{"formula": "Zr2AgAl2", "sg": "P4/mbm", "xc": "HISS", "density of electronic states g(E) within roughly 0.2 eV on either side of the Fermi level [states/eV per atom]": 0.287}
{"formula": "Rb2CN2", "sg": "C2/m", "xc": "rSCAN", "mean atomic volume [Å³/atom]": 20.5}
{"formula": "Ga₂Al₂BP₅", "sg": "R3m, No. 160", "case": "in the unit cell of Ga₂Al₂BAs₅", "xc": "r2SCAN meta-GGA", "calculated minimum direct band gap [eV]": 0.880}
{"formula": "HfZrS₄", "sg": "P2/m, No. 10", "case": "-2% uniaxial strain parallel to [010]", "xc": "HSE06+D3", "calculated E_g [eV]": 1.61}
{"formula": "SiGe", "sg": "Amm2", "case": "+4.5% shear strain between [100] and [001]", "xc": "PET-MAD-S 1.6 (machine-learned potential)", "remark": "without LO-TO splitting", "ω_max(Γ) [cm⁻¹]": 483, "measured": "Si0.5Ge0.5 (diamond-type random alloy, Fd-3m): highest zone-centre phonon = 490 cm⁻¹ (film, 300 K, Raman scattering)"}
{"formula": "Rb₂SrPb₂Se₄", "sg": "C2/m, No. 12", "xc": "r2SCAN meta-GGA", "min. optical phonon freq. at Γ (imag. as negative) [cm⁻¹]": 28.26}
{"formula": "CoAuSn₄", "sg": "P4/mmm, No. 123", "xc": "HSE06 hybrid DFT", "density of electronic states g(E) within roughly 0.2 eV on either side of the Fermi level [states/eV per atom]": 0.430}
{"formula": "Sn2PtS3Se3", "sg": "P3m1", "xc": "HISS", "calculated E_g [eV]": 1.11}
{"formula": "Nb₂WCN₂", "sg": "Amm2, No. 38", "xc": "DFT (PBEsol)", "formation energy per atom [eV/atom]": -0.77}
{"formula": "MgCdO2", "sg": "I-42d", "xc": "DFT-LDA", "remark": "doubtful: it includes the strain energy of another functional's geometry", "formation energy per atom [eV/atom]": -2.04}
{"formula": "SrCd₄Se₂S₃", "sg": "Immm, No. 71", "xc": "PET-OMAD-S (machine-learned potential)", "remark": "without LO-TO splitting", "ω_max(Γ) [cm⁻¹]": 295}
{"formula": "SrCu₄P₂", "sg": "R3̄m, No. 166", "xc": "r²SCAN+D3(BJ)", "formation energy per atom [eV/atom]": -0.47}
{"formula": "Hf₂N₂S", "sg": "P3̄m1, No. 164", "case": "+0.75% uniaxial strain parallel to [0001]", "xc": "PBEsol on HSE06 bands with spin–orbit coupling", "isotropically averaged electron mobility μ_e at 300 K [cm²/(V s)]": 147.6, "electron mobility parallel to the applied stress at 300 K [cm²/(V s)]": 98.55, "mean electron mobility transverse to the applied stress at 300 K [cm²/(V s)]": 172.2, "directionally averaged hole mobility at 300 K [cm²/(V s)]": 156.8, "longitudinal hole mobility μ_h (along the stress, T = 300 K) [cm²/(V s)]": 200.5, "average hole mobility perpendicular to the stress at 300 K [cm²/(V s)]": 135.0}
{"formula": "Zr₆AuAg", "sg": "Pm3̄, No. 200", "xc": "MACE-MPA-0 (machine-learned potential)", "mean atomic volume [Å³/atom]": 20.8}
{"formula": "Ag₂CaSnCl₆", "sg": "R3, No. 146", "xc": "WC", "calculated minimum direct band gap [eV]": 3.033}
{"formula": "FrLuSe2", "sg": "R-3m", "xc": "LDA+SOC", "remark": "doubtful: it includes the strain energy of another functional's geometry", "formation energy per atom [eV/atom]": -1.63}
{"formula": "Ge₆SiC", "sg": "P3m1, No. 156", "xc": "DFT-LDA", "min. optical phonon freq. at Γ (imag. as negative) [cm⁻¹]": 54.62}
{"formula": "CaAu₅", "sg": "F4̄3m, No. 216", "case": "in the unit cell of SrAu₅", "xc": "DFT (PBEsol)", "remark": "doubtful", "density of electronic states g(E) within roughly 0.2 eV on either side of the Fermi level [states/eV per atom]": 0.329}
{"formula": "Li₂Ga₂SeTe₃", "sg": "C2, No. 5", "xc": "r2SCAN meta-GGA", "remark": "doubtful", "conduction-band effective mass [m_0]": 0.50}
{"formula": "Mg2CoPtSb2", "sg": "P-4m2", "xc": "HSE06 hybrid DFT", "mean atomic volume [Å³/atom]": 19.2}
{"formula": "Mo₃RhPt₂", "sg": "P4/mmm, No. 123", "xc": "DFT (PBEsol)", "remark": "doubtful", "phonon-limited in-plane resistivity ρ_ab at 300 K [micro-ohm cm]": 18.37, "phonon-limited resistivity along the c axis at 300 K [micro-ohm cm]": 23.72, "dimensionless electron–phonon coupling λ_el-ph": 0.697, "mean free path l_e of conduction electrons at 300 K [nm]": 6.660}
{"formula": "AuAl", "sg": "P213", "xc": "HSE12s+SOC", "min. optical phonon freq. at Γ (imag. as negative) [cm⁻¹]": 40.53}
{"formula": "MgCaS2", "sg": "R-3m", "xc": "r2SCAN meta-GGA", "density [g cm⁻³]": 2.635, "mean nearest-neighbor separation [angstrom]": 2.688, "unit-cell parameter a [angstrom]": 3.854, "length of lattice vector c [angstrom]": 18.89, "⟨d_NN⟩ (Mg site, 6-fold coordination) [angstrom]": 2.649}
{"formula": "InAl3P3Bi", "sg": "P3m1", "case": "at 3 GPa", "xc": "HSE06 hybrid DFT", "calculated E_g [eV]": 0.31}
{"formula": "NaLaRuH₆", "sg": "F4̄3m, No. 216", "xc": "HSE06 hybrid DFT", "calculated E_g [eV]": 3.70}
{"formula": "InGa₂AlAs₄", "sg": "Pmm2, No. 25", "case": "ε_biax = +0.8% in the (001) plane", "xc": "HSE06 hybrid DFT", "min. optical phonon freq. at Γ (imag. as negative) [cm⁻¹]": 58.69}
{"formula": "Y₂AlInO₆", "sg": "Cm, No. 8", "case": "ε_biax = -3% in the (100) plane", "xc": "DFT (PBEsol)", "remark": "without LO-TO splitting", "ω_max(Γ) [cm⁻¹]": 769}
{"formula": "BiTe₂", "sg": "P1̄, No. 2", "xc": "rVV10", "density of electronic states g(E) within roughly 0.2 eV on either side of the Fermi level [states/eV per atom]": 0.419}
{"formula": "FeNi₂Te₄", "sg": "C2/m, No. 12", "case": "+3% (001) biaxial strain, out-of-plane dimension fixed", "xc": "r2SCAN meta-GGA", "min. optical phonon freq. at Γ (imag. as negative) [cm⁻¹]": 60.46}
{"formula": "Cs₂RbAsF₆", "sg": "Fm3̄m, No. 225", "case": "ε = +1.6% along [110], all other strain components zero", "xc": "HSE06 hybrid DFT", "mean nearest-neighbor separation [angstrom]": 2.383, "shortest Cs nearest-neighbour distance [angstrom]": 3.362, "distance from Cs to its farthest first-shell neighbor [angstrom]": 3.434}
{"formula": "Ag₂CdSiS₂Te₂", "sg": "Fmm2, No. 42", "xc": "HISS+SOC", "mean atomic volume [Å³/atom]": 26.6}
{"formula": "Zn4SSe3", "sg": "P-43m", "case": "at 2 GPa", "xc": "r2SCAN meta-GGA", "unit-cell parameter a [angstrom]": 5.544, "density [g cm⁻³]": 5.170, "mean nearest-neighbor separation [angstrom]": 2.368, "shortest S nearest-neighbour distance [angstrom]": 2.334, "distance from S to its farthest first-shell neighbor [angstrom]": 2.334, "volumetric strain [%]": -2.748}